crystal; symmetry; system; theory; result; experiment
W2Nb2Se7Te; Pm; +3% biaxial strain in the (001) plane, other dimensions held; PBE; electronic DOS in a window of about ±0.4 eV centered on the Fermi energy 0.455 states/eV per atom; -
B3N2P; P-6m2; -; r2SCAN+rVV10; electronic DOS in a window of about ±0.4 eV centered on the Fermi energy 0.179 states/eV per atom; -
HgSi4 (mercury silicide); Fmmm; -; PBE; electronic DOS in a window of about ±0.4 eV centered on the Fermi energy 0.334 states/eV per atom; -
Sn5Ge2Si5; P3m1; -; LDA; electronic DOS in a window of about ±0.4 eV centered on the Fermi energy 0.170 states/eV per atom; -
Nb2SSe2Te; P3m1; P3m1 order with 31% unlike pairs; SCAN; electronic DOS in a window of about ±0.4 eV centered on the Fermi energy 0.723 states/eV per atom; -
L10 iron palladium; -; ferromagnetic; WC; "electronic DOS in a window of about ±0.4 eV centered on the Fermi energy 0.736 states/eV per atom; spin polarization near E_F -56.14 %; maximum spin magnetic moment on a single atom 2.902 μ_B"; FePd (P4/mmm): ordered moment = 3.01 μB (for Fe, extrapolated from room temperature to 0 K, by neutron diffraction)
WReO6 (tungsten rhenium oxide); Cmmm; lattice fixed to that of WMoO6; r²SCAN; electronic DOS in a window of about ±0.4 eV centered on the Fermi energy 0.212 states/eV per atom; -
HfNb5N6 (hafnium niobium nitride); P-6m2; uniaxially strained by +2.4% along [11-20], zero transverse strain; LDA; electronic DOS in a window of about ±0.4 eV centered on the Fermi energy 0.260 states/eV per atom; -
La3YTi4O12 (lanthanum yttrium titanium oxide); Im-3m; -; PBEsol; electronic DOS in a window of about ±0.4 eV centered on the Fermi energy 0.393 states/eV per atom; -
AuInTe2 (gold indium telluride); P-6m2; under 2 GPa; PBE; electronic DOS in a window of about ±0.4 eV centered on the Fermi energy 0.455 states/eV per atom; -
Ru-Ir-Co compound RuIrCo; P3m1; uniaxial strain ε = +2% along [11-20]; r²SCAN; "electronic DOS in a window of about ±0.4 eV centered on the Fermi energy 1.050 states/eV per atom; maximum spin magnetic moment on a single atom 1.889 μ_B"; -
HfTiV2O8 (hafnium titanium vanadium oxide); P2; -; r²SCAN; "electronic DOS in a window of about ±0.4 eV centered on the Fermi energy 0.255 states/eV per atom; spin polarization near E_F 99.93 %; maximum spin magnetic moment on a single atom 1.089 μ_B"; -